Compound; Symmetry; Case; expt.; Method; Result
TbFeO3; Pnma; -; volume = 11.39 Å³/atom (diffraction); B3LYP; average volume per atom 11.6 Å³/atom
zircon-type holmium vanadate; -; -; C33 = 310.5 GPa, C44 = 48.5 GPa, C66 = 16.07 GPa; LDA; "elastic constant C33 355 GPa; elastic constant C44 48.9 GPa; elastic constant C66 18.3 GPa"
skutterudite cobalt triarsenide; -; -; bulk modulus = 101 GPa (skutterudite); vdW-DF-cx; bulk modulus B 126 GPa
NaCl-type rubidium iodide; -; -; volume = 49.21 Å³/atom (diffraction); PET-OMATPES (a learned potential that was trained on r2SCAN), at its own relaxed structure and not DFT's; average volume per atom 50.8 Å³/atom
CsIO3; R3m; -; band gap = 4.2 eV (powder); r2SCAN0; calculated smallest direct band-gap energy Eg,dir 5.45 eV
K3Ta2AsSe11; Cc; on the r2SCAN+rVV10 structure; -; G₀W₀@PBE; calculated electronic band gap 2.15 eV
Bi2ZnB2O7; Pba2; -; -; PBE; ε∞ 4.60
Ca3Al2Si3O12 garnet; -; -; longitudinal speed of sound = 9.31 km/s (grossular (garnet)), transverse speed of sound = 5.43 km/s (grossular, 298 K, Voigt-Reuss-Hill average), Debye temperature = 819 K (298 K, from elastic constants); r2SCAN; "P-wave velocity 9.39 km/s; shear sound velocity 5.51 km/s; T_Debye 833 K"
BaPd(IO3)4; P1; -; -; vdW-DF3-opt2; E_form -0.82 eV/atom
rock-salt rubidium fluoride; Fm-3m; on the r2SCAN structure; band gap = 10.3 eV; HSE06; calculated electronic band gap 7.64 eV
wurtzite cadmium(II) selenide; P6_3mc; -; bulk modulus = 53 GPa; r2SCANh; bulk modulus B 53 GPa
CsCdInTe3; C2/c; -; band gap = 1.78 eV (monoclinic); r2SCAN0; calculated electronic band gap 2.99 eV